Simulation summary

Within a hydrogen-like model (on r2SCAN's band mass), a N vacancy in wurtzite InN (P6_3mc) (remark: a hydrogen-like estimate) is found to have a defect's donor level, below the conduction-band bottom of 0.00 eV and a defect's deepest level, from the nearer band edge of 0.00 eV. scheelite-type GdVO4 was studied in a learned potential, on slabs that it relaxed and DFT didn't, where its mean surface energy of the equilibrium shape, from slabs that a learned potential relaxed and DFT didn't equals 1.13 J/m², its share of the equilibrium shape on its main form of face, from slabs that a learned potential relaxed and DFT didn't equals 21 %, its flatness of the equilibrium shape, from slabs that a learned potential relaxed and DFT didn't equals 1.19, its elongation of the equilibrium shape, from slabs that a learned potential relaxed and DFT didn't equals 1 and its sphericity of the equilibrium shape, from slabs that a learned potential relaxed and DFT didn't equals 0.953. a (1 3 0)-oriented GaTi8N4 surface (I4/m) was studied in DFT (r2SCAN), where its surface energy equals 2.24 J/m². Mg4ZrTi5O16 (P1) (no spin) was studied in r2SCANh, where its computed least direct gap equals 4.41 eV and its density equals 3.91 g/cm³. Within the study of a defect in DD-RSH-CAM (with r2SCAN+rVV10's lattice and size correction), Na at an interstitial site in Sn3O4 (P2_1/c) is found to have a defect's donor level by DD-RSH-CAM, below the conduction-band bottom of 0.50 eV, a defect's acceptor level by DD-RSH-CAM, above the valence-band top of 2.41 eV and a defect's deepest level by DD-RSH-CAM, from the nearer band edge of 0.50 eV. Within DFT (r2SCAN), Ta4C3 (R3m) (remark: −1.31 eV on another face) is found to have an adsorption energy of H by r2SCAN of -1.09 eV. Within r2SCAN+rVV10, Hg8Zn3RuTe12 (P1) is found to have a largest atomic moment of 1.10 μB, a magnetisation of 0.00 T, a size of the spin polarisation at Fermi level of 0.00 % and a lead of parallel spins over the best other order of -14 meV per magnetic atom. a (1 0 0)-oriented B2 ScSb surface was studied in r2SCAN+rVV10, where its surface energy equals 1.34 J/m². Within DFT (r2SCAN), ErFe8Al4 (I4/mmm) (remark: 4f moments left out) is found to have a largest atomic moment of 2.83 μB, a magnetisation of 1.22 T, a size of the spin polarisation at Fermi level of 27 % and a lead of parallel spins over the best other order of 86 meV per magnetic atom. GdCuAl (P-62m) was studied in DFT (r2SCAN), where its formation energy equals -0.44 eV per atom. ScHf3S6 (C2/m) was studied in DFT (PBEsol), where its volume equals 19.4 Å³ per atom. Within DFT (r2SCAN), a neutral O vacancy in BaBi2O4 (C2/m) (O-rich) is found to have a formation energy of 3.65 eV. Within DFT (r2SCAN), the (0001) surface of BaCa2In6O12 (P-6) is found to have a surface energy of 1.75 J/m². Within r2SCAN, against HSE06's band edges, N on S's site in InS (Pnnm) is found to have a defect's donor level, below the conduction-band bottom of 1.98 eV, a defect's acceptor level, above the valence-band top of 0.76 eV, a defect's deepest level, from the nearer band edge of 0.76 eV, a peak of the defect's emission of 0.96 eV and a defect's classical barrier to capture of 0.48 eV. Ca3Sn2O7 (Cmc2_1) was studied in QSGW, where its least direct gap by QSGW equals 6.39 eV. Within DFT (r2SCAN), Ag6GeO4(SO4) (I4_1/amd) is found to have a bulk modulus of 80 GPa. Within hybrid DFT (HSE06), Li16Fe8CrB7O32 (C2) (remark: the magnetic order is undecided) is found to have a net magnetic moment of 0.11 μB per atom. Within r2SCAN, from the Fermi surface, Na2Rh12Si7 (P-6) is found to have a mean plasma frequency of 1.72 eV. Within DFT (r2SCAN), Sc5S6 (C2/m) is found to have a volume of 19.0 Å³ per atom. Lu4Al2O9 (P21/c) was studied in hybrid DFT (HSE06), where its computed least direct gap equals 5.76 eV, its density equals 7.64 g/cm³ and its energy above competing phases equals 30 meV/atom. Within DFT (r2SCAN), RbCdAuS2 (Pcca) is found to have a shear modulus of 9 GPa and a Young's modulus of 23 GPa. Within hybrid DFT (HSE06), Ag2CdSiS4 (I-42m) is found to have a computed band gap of 2.14 eV. Experiment gives Ag2CdSiS4 (Pmn21) a band gap of 2.56 eV (powder, diffuse reflectance). Ni2HfSb (P6_3/mmc) was studied in DFT (PBEsol), where its formation energy equals -0.57 eV per atom. Within DFT (r2SCAN), CaHfN2 (R-3m) is found to have a density of 7.88 g/cm³ and a cohesive energy of 6.32 eV/atom.